First-principles data

[GGA-PBEsol] Ba5Ta4O15 (P-3m1), Gd substituting for Ba (site 1 of 3), 1 in 5: lattice constant a = 5.731 Å, lattice constant c = 11.68 Å, mean distance from the doped site to its 12 nearest neighbours = 2.780 Å, change in volume per atom = -1.682 %
[r2SCAN meta-GGA] Na1 O3 Os1 (Pnma): lattice constant a = 5.371 Å, lattice constant b = 7.537 Å, lattice constant c = 5.307 Å, density = 8.077 g/cm³, mean distance to the nearest neighbour = 2.002 Å, shortest distance between two atoms = 1.931 Å; vs expt.: a = 5.383, b = 7.576, c = 5.324 Å (powder, X-ray diffraction at ambient conditions, on the paper's own axes)
[r2SCAN meta-GGA] Al2 B1 Ga1 P4 (P3m1): lattice constant a = 3.696 Å, lattice constant c = 12.34 Å
[r2SCAN meta-GGA] Ta4Nb2VC7 (R3m): lattice constant a = 3.137 Å, lattice constant c = 53.49 Å
[HSE06 hybrid DFT] InAl3SbAs3 (Pmm2): lattice constant a = 4.170 Å, lattice constant b = 4.171 Å, lattice constant c = 11.82 Å, density = 4.379 g/cm³, mean distance to the nearest neighbour = 2.522 Å, mean distance from Al to its 4 nearest neighbours = 2.536 Å
[GGA-PBEsol] Li2CuSn2, (001) film, about 10 Å thick: lattice constant a = 4.392 Å, lattice constant b = 4.392 Å, mean distance to the nearest neighbour = 2.607 Å, height between the outermost atoms = 8.028 Å
[r2SCAN meta-GGA] Ba1 Ga4 Pt2 Rh1 (R3̄m): lattice constant a = 4.267 Å, lattice constant c = 29.20 Å
[r2SCAN meta-GGA] ordered Ag₇Sn₀.₅Ge₀.₅ (Amm2): lattice constant a = 9.481 Å, lattice constant b = 5.966 Å, lattice constant c = 10.06 Å
[rVV10] F2 Li1 Mn3 S4 (P3̄m1), Cl substitutional on S (ClS) (3-fold site), 1/12 substitution: lattice constant a = 3.426 Å, lattice constant c = 15.85 Å, mean distance from the doped site to its 3 nearest neighbours = 2.503 Å, change in volume per atom = 0.041 %
[r2SCAN meta-GGA] Mo (Im-3m): lattice constant a = 3.151 Å; vs expt.: a = 3.147 Å (powder, 298 K, X-ray diffraction)
[r2SCAN meta-GGA] Au4 Ba1 In6 (P6̄m2), Ag substitutional on In (AgIn) (11-fold site), 1/18 substitution: lattice constant a = 8.108 Å, lattice constant c = 4.507 Å, mean distance from the doped site to its 11 nearest neighbours = 3.082 Å, change in volume per atom = -0.790 %
[GGA-PBEsol] Ni1 Pd2 (C2/m), Au substitutional on Pd (AuPd) (12-fold site), 1/24 substitution: lattice constant a = 10.20 Å, lattice constant b = 2.717 Å, lattice constant c = 6.071 Å, mean distance from the doped site to its 12 nearest neighbours = 2.722 Å, change in volume per atom = 0.483 %
[r2SCAN meta-GGA] Ba1 P2 Rh2 (I4/mmm): lattice constant a = 3.940 Å, lattice constant c = 12.78 Å; vs expt.: a = 3.931, c = 12.574 Å (ThCr2Si2-type tetragonal, single crystal, single-crystal X-ray diffraction)
[r2SCAN meta-GGA] C7 Hf1 Nb2 Ta4 (C2/m): lattice constant a = 13.85 Å, lattice constant b = 3.173 Å, lattice constant c = 7.784 Å
[r2SCAN meta-GGA] Mn1 Sn2 Zr6 (P6̄2m): lattice constant a = 7.998 Å, lattice constant c = 3.492 Å, density = 7.208 g/cm³, mean distance to the nearest neighbour = 2.836 Å, mean distance from Sn to its 11 nearest neighbours = 3.130 Å
[GGA-PBEsol] K1 Nd1 O8 W2 (C2/m): lattice constant a = 10.18 Å, lattice constant b = 10.69 Å, lattice constant c = 7.484 Å
[HSE06 hybrid DFT] As1 Li2 Na1 O4 (Pmn2₁): lattice constant a = 6.942 Å, lattice constant b = 5.246 Å, lattice constant c = 5.064 Å
[HSE06 hybrid DFT] Bi1 La3 O7 (Cmcm), Ca substitutional on La (CaLa) (7-fold site), 1/12 substitution: lattice constant a = 7.760 Å, lattice constant b = 11.19 Å, lattice constant c = 7.952 Å, mean distance from the doped site to its 7 nearest neighbours = 2.457 Å, change in volume per atom = -0.872 %
[GGA-PBEsol] Mn4 Nb1 Zr1 (F4̄3m), Ti substitutional on Nb (TiNb), 1/4 substitution: lattice constant a = 6.826 Å, mean distance from the doped site to its 16 nearest neighbours = 2.851 Å, change in volume per atom = -0.463 %
[GGA-PBEsol] O2 Si1 (P1), vanadium substitutional on Si (site 2 of 4), 1/16 substitution: lattice constant a = 4.944 Å, lattice constant b = 7.119 Å, lattice constant c = 7.157 Å, mean distance from the doped site to its 4 nearest neighbours = 1.774 Å, change in volume per atom = 1.702 %
[r2SCAN meta-GGA] Ti4IrRh (P4/mmm): lattice constant a = 3.055 Å, lattice constant c = 9.789 Å, density = 8.846 g/cm³, mean distance to the nearest neighbour = 2.679 Å, shortest distance between two atoms = 2.677 Å
[r2SCAN meta-GGA] La8P3NS3 (R-3m), Te substituting for P, 1 in 6: lattice constant a = 8.414 Å, lattice constant c = 20.48 Å, mean distance from the doped site to its 6 nearest neighbours = 3.128 Å, change in volume per atom = 1.764 %
[r2SCAN meta-GGA] C3 N1 S3 Sc8 (R3̄m): lattice constant a = 6.803 Å, lattice constant c = 17.55 Å
[r2SCAN meta-GGA] Fr1 H1 Po1 (Amm2): lattice constant a = 6.611 Å, lattice constant b = 6.406 Å, lattice constant c = 11.19 Å, density = 6.070 g/cm³, mean distance to the nearest neighbour = 2.466 Å, shortest distance between two atoms = 0.752 Å
[rVV10] In1 S2 Sb3 Te4 (P1): lattice constant a = 4.303 Å, lattice constant b = 7.371 Å, lattice constant c = 10.23 Å, density = 5.566 g/cm³, mean distance to the nearest neighbour = 2.759 Å, mean spacing of the layers = 9.920 Å
[r2SCAN meta-GGA] ordered In₀.₈₇₅Al₀.₁₂₅Sb (P1): lattice constant a = 4.625 Å, lattice constant b = 10.23 Å, lattice constant c = 12.17 Å
[r2SCAN meta-GGA] Br5 Cl1 Cs2 Ta1 (I4mm), Te substitutional on Cl (TeCl), 1/4 substitution: lattice constant a = 7.674 Å, lattice constant c = 10.86 Å, mean distance from the doped site to its nearest neighbour = 2.560 Å, change in volume per atom = 1.832 %
[r2SCAN meta-GGA] O6 Sn1 Sr2 Zr1 (C2/m): lattice constant a = 9.970 Å, lattice constant b = 5.773 Å, lattice constant c = 5.799 Å
[r2SCAN meta-GGA] RhPSe (P213): lattice constant a = 5.825 Å, density = 7.154 g/cm³, mean distance to the nearest neighbour = 2.326 Å, shortest distance between two atoms = 2.306 Å; vs expt.: a = 5.795 Å (pyrite type, 298 K, ordered), density 7.26 g/cm³ (pyrite type, 298 K, ordered, X-ray density)
[r2SCAN meta-GGA] AlGa (Amm2), Si substituting for Al (next to 8 Al and 2 Ga), 1 in 15: lattice constant a = 8.949 Å, lattice constant b = 2.757 Å, lattice constant c = 8.497 Å, mean distance from the doped site to its 10 nearest neighbours = 2.766 Å, change in volume per atom = -0.510 %
[GGA-PBEsol] Co1 Mo3 (Pm3̄n), Ru substitutional on Co (RuCo), 1/8 substitution: lattice constant a = 4.844 Å, mean distance from the doped site to its 12 nearest neighbours = 2.741 Å, change in volume per atom = 0.837 %
[r2SCAN+D3(BJ)] γ-InSe (R3m), Cl substituting for Se (site 1 of 2), 1 in 14: lattice constant a = 4.036 Å, lattice constant c = 25.25 Å, mean distance from the doped site to its 3 nearest neighbours = 2.721 Å, change in volume per atom = 0.510 %